At the DFT-PBEsol level, RbKNa$_{2}$Se$_{2}$ in P4mm shows an ε$_{∞}$ (isotropic average) of 3.990, a n$_{avg}$ (long-wavelength limit, mean over directions) of 1.998 and a birefringence (n$_{e}$ − n$_{o}$) of -0.009. Experimentally, unstrained Fe3Pt (Cu3Au type, Pm-3m) has a saturation moment per atom of 2.24 μB (0 K, ordered state). At the DFT-HSE06 level, L12-ordered Fe$_{3}$Pt (ε$_{biax}$ = +3% in the (111) plane, all other strains zero) shows a magnetic moment of 2.45 Bohr magnetons per atom. At the DFT-PBEsol level, Zn$_{6}$SnO$_{8}$ in Fm$\bar{3}$m (remark: doubtful) shows an ε(0) of 21.5. According to DFT (LDA), Sc$_{3}$Sn in P6$_{3}$/mmc has a lowest Γ-point phonon frequency excluding acoustic modes (imaginary reported as negative) of 102.9 cm⁻¹. According to DFT (LDA), LuGa$_{2}$Ge$_{2}$ in I4/mmm (remark: doubtful: it includes the strain energy of another functional's geometry) has a ΔH$_{f}$ of -0.15 eV atom⁻¹. According to rev-vdW-DF2, InSnSb in P3m1 has a Debye temperature (elastic) of 183.7 K. According to SCAN, Ag2SnCdCl6 in R3 (remark: doubtful: it includes the strain energy of another functional's geometry) has a ΔH$_{f}$ of -0.96 eV atom⁻¹. At the SevenNet-0 (machine-learned potential) level, Al5As4Sb in R3m shows an incompressibility of 62 GPa. When unstrained BiO2 (C2/c) is measured, the volume is 13.98 Å³/atom (diffraction). At the PET-MAD-S 1.6 (machine-learned potential) level, BiO$_{2}$ in C2/c (+1% [001] uniaxial strain) shows a volume per atom of 14.3 Å³/atom. At the DFT-r2SCAN level, Sc$_{3}$AlN$_{4}$ in Cmmm (-0.5% (001) biaxial strain) shows a volume per atom of 10.6 Å³/atom. At the SevenNet-l3i5 (machine-learned potential) level, FeRh$_{2}$In in P4/mmm (6 GPa) (remark: doubtful: it relaxed to a cell whose proportions differ from the given one's by over 8%) shows a lowest Γ-point phonon frequency excluding acoustic modes (imaginary reported as negative) of 60.21 cm⁻¹. At the PET-MAD-S 1.6 (machine-learned potential) level, Mg$_{3}$ZnY$_{2}$Si$_{4}$ in Fmmm shows an arithmetic mean of the Voigt and Reuss shear moduli of 43.57 GPa, an E$_{VRH}$ of 109.3 GPa, a largest normal-mode wavenumber at the simulation cell's Brillouin-zone center of 479.9 cm⁻¹, a Poisson's ratio (Hill) of 0.255, a polycrystalline P-wave velocity of 5.986 km s⁻¹ and a transverse elastic wave velocity in the polycrystal of 3.433 km s⁻¹. At the DFT-r2SCAN level, GeSi$_{6}$C in R3m (+0.8% [1$\bar{1}$00] uniaxial strain) shows a lowest Γ-point phonon frequency excluding acoustic modes (imaginary reported as negative) of 91.16 cm⁻¹. According to TM, FeGa$_{2}$Te$_{4}$ in P$\bar{4}$2m (-2.4% [001] uniaxial strain) (remark: not the ground state) has a mean density of states in a window of roughly ±0.2 eV centred on E$_{F}$ of 0.123 states/eV per atom, a spin polarization near the Fermi level of 8.70 % and a max. atomic spin moment m$_{s}$ of 3.195 μB. At the DFT-HSE06 level, HfIrSn in F$\bar{4}$3m shows an incompressibility of 160 GPa. At the PET-MAD-S 1.6 (machine-learned potential) level, MgZn3S4 in P-43m shows a volume per atom of 20.3 Å³/atom.